Task: estimate the optB86b-vdW result for a 2D sheet of BiSbSe2Te.
Answer: electron affinity 4.9 eV

Task: estimate the DFT-PBEsol result for NiW in No. 123 (under +1.2% shear between [100] and [001]).
Answer: mean distance to the nearest neighbour 2.618 Å, shortest distance from Ni to its first shell of neighbours 2.618 Å and longest distance from Ni to its first shell of neighbours 2.650 Å

Q: What does PET-OMat-S (machine-learned potential) give for GeSi3C4 in P3m1 (-0.5% biaxial strain in the (0001) plane)?
A: The energy relative to the unstrained cell is 0.918 meV/atom and the mean in-plane stress, positive in tension is -2.731 GPa.

Task: estimate the DFT-PBEsol result for a 2D sheet of HfMoSe2Te2 (remark: doubtful).
Answer: work function 5.0 eV

Task: estimate the DFT-PBE result for rock-salt ScN in No. 225 (under biaxial strain of +3% in the (001) plane).
Answer: energy relative to the unstrained cell 24.66 meV/atom and mean in-plane stress, positive in tension 10.75 GPa

Q: What does DFT-PBE give for CuAu-type NaBi (at a pressure of 1 GPa) (remark: without LO-TO splitting)?
A: The top optical phonon is 164 cm-1.

Task: estimate the rigid-ion Morse (force field) result for ZrTiO4 in No. 18 (biaxially strained by -1.5% in the (010) plane, cell otherwise fixed).
Answer: energy relative to the unstrained cell 9.367 meV/atom and mean in-plane stress, positive in tension -8.958 GPa

Q: What does r2SCAN+rVV10 give for PtTa2P3F3 in Cm (remark: doubtful)?
A: The hole mass (harmonic mean over directions) is 0.689 m_e.

Q: What does DFT-r2SCAN give for Sb2V2P3Cl3 in No. 25 (at a pressure of 2 GPa)?
A: The net moment is 0.4 μB/atom.

Task: estimate the DFT-PBEsol result for Li2NbBiO6 in R-3 (+3% uniaxial strain along [0001]).
Answer: hole mass (harmonic mean over directions) 1.970 m_e, energy relative to the unstrained cell 4.537 meV/atom and uniaxial stress, positive in tension 4.654 GPa

Task: estimate the DFT-PBEsol result for Ni2InSb in No. 4 (at a pressure of 9 GPa).
Answer: longest distance from Sb to its first shell of neighbours 2.675 Å and change in volume -7.358 %

Q: What does DFT (LDA) give for Cu2In2SSe3 in No. 5?
A: The volume is 23 Å³/atom.

Q: What does HSE03 give for TlIn2P3 in No. 119?
A: The theoretical band gap is 0.4 eV.

Q: What does GFN1-xTB (tight binding) give for GeSi2N4 in No. 6 (under uniaxial strain of -3% in the [010] direction)?
A: The energy relative to the unstrained cell is 10.51 meV/atom and the uniaxial stress, positive in tension is -9.602 GPa.

Task: estimate the MACE-MPA-0 (machine-learned potential) result for Pb2SnS2Se in I4mm (+1% uniaxial strain along [100]).
Answer: volume 28 Å³/atom

Task: estimate the PBE+U result for WCrO4 in No. 65.
Answer: lattice constant a 6.481 Å, lattice constant b 6.604 Å and lattice constant c 3.161 Å

Task: estimate the PBE+U result for CsLiCrO4 in F-43m (remark: without LO-TO splitting).
Answer: top optical phonon 899 cm-1

Q: What does PET-OMat-S (machine-learned potential) give for Fe2Co2N in No. 123 (under biaxial strain of -1.2% in the (001) plane)?
A: The volume is 10 Å³/atom.

Task: estimate the DFT-r2SCAN result for NbMo3S4Se4 in No. 156.
Answer: theoretical band gap 0.0 eV

Measurements on PdSn4 (Ccce) find a volume of 23.55 Å³/atom (diffraction).
Task: estimate the DFT-PBE result for PdSn4 in Ccce.
Answer: volume 25 Å³/atom

Task: estimate the revPBE result for MgNiO2 in No. 164 (remark: doubtful: it includes the strain energy of another functional's geometry).
Answer: energy relative to the P3m1 order 20.96 meV/atom

Task: estimate the DFT-PBEsol result for HfTiC2 in No. 123.
Answer: energy of formation -0.9 eV/atom

Q: What does PET-OMat-S+D3(BJ) (machine-learned potential) give for cinnabar (HgS) (under biaxial strain of -3% in the (0001) plane)?
A: The energy relative to the unstrained cell is 5.736 meV/atom and the mean in-plane stress, positive in tension is -1.379 GPa.

Q: What does GFN1-xTB (tight binding) give for a sheet of PtZrSSe3 (+0.75% biaxial strain in its plane)?
A: The energy relative to the unstrained cell is 0.738 meV/atom and the mean in-plane stress, positive in tension is 0.418 N/m.

Q: What does DFT-PBE give for Ti2NbVO8 in No. 35 (under uniaxial strain of +1.2% in the [010] direction)?
A: The theoretical band gap is 0.0 eV.

As measured, ZnO (P63mc) has a band gap of 3.3 eV (298 K).
Task: estimate the HSEsol result for rock-salt ZnO in Fm-3m.
Answer: theoretical smallest direct gap 3.863 eV

Q: What does rev-vdW-DF2 give for Sn3C2 in No. 44?
A: The density of states within about 0.2 eV of the Fermi level is 0.431 states/eV per atom.

Task: estimate the EAM (force field) result for Ag2Cu2Al in No. 71 (under biaxial strain of -2.4% in the (100) plane).
Answer: volume 15 Å³/atom

Task: estimate the WC result for Zr2FePd3 in No. 166.
Answer: density of states within about 0.2 eV of the Fermi level 1.103 states/eV per atom, spin polarisation near the Fermi level -35.77 % and largest spin moment on one atom 2.464 μB

Q: What does DFT-HSE06 give for a 2D sheet of GeCrTe3 (biaxial strain ε_∥ = +1.2%)?
A: The ionization energy is 5.5 eV.

Q: What does DFT-r2SCAN give for NbTaV2Si4 in No. 47?
A: The density of states within about 0.2 eV of the Fermi level is 0.536 states/eV per atom.

Task: estimate the MS2 result for Ag2CuSn in No. 187 (at a pressure of 12 GPa).
Answer: density of states within about 0.2 eV of the Fermi level 0.310 states/eV per atom